First-principles data

## bcc Ba
LDA results
C44: 12.19 GPa
Poisson's ratio from the Hill-averaged bulk and shear moduli: 0.231
experimental value: C44 = 9.5 GPa (300 K, inelastic neutron scattering), Poisson's ratio = 0.28 (A2, 298 K)

## antifluorite Na₂O
PBEsol results
crystallographic density Dx: 2.436 g/cm³
avg. NN distance rNN: 2.394 Å
a-axis lattice constant: 5.529 Å
Na-site bond length averaged over the 4 nearest neighbours: 2.394 Å
experimental value: density = 2.39 g/cm³ (fluorite, X-ray), a = 5.56 Å (cF12)

## CN₂Nb₂Ti (P6̄m2)
SevenNet-l3i5 (machine-learned potential) results
remark: without LO-TO splitting
highest-frequency Γ mode without LO–TO splitting: 610 cm-1

## ordered Zr₀.₅Hf₀.₅C (P4/mmm)
PBEsol results
C33: 519.4 GPa
C44: 164.3 GPa
intraband plasma frequency ωp (isotropic average): 3.260 eV
in-plane Drude plasma frequency: 3.258 eV
intraband plasma frequency ωp (E ∥ c): 3.264 eV
bulk resistivity × MFP, directional mean: 29.71 10⁻¹⁶ Ω m²

## anti-CdCl2-type Cs₂O, at 1.5 GPa
PBEsol results
ΔV/V0: -12.10 %

## cubic BiK₃, at 1 GPa
LDA (VWN) results
remark: doubtful: the gap is so narrow that the bands may be inverted
mh* (harmonic average over directions): 0.157 m₀

## CaCd₂P₂ (P3̄m1), (0001)-plane biaxial strain: -1.2%
PBEsol results
strain energy: 3.262 meV/atom
direction-averaged in-plane stress σip (positive for tension): -1.864 GPa

## Cd₂SSe₂Sn (I4mm), lattice parameters set to Pb₂SnSSe₂ values
r²SCAN results
avg. NN distance rNN: 2.659 Å
Cd-site bond length averaged over the 6 nearest neighbours: 3.019 Å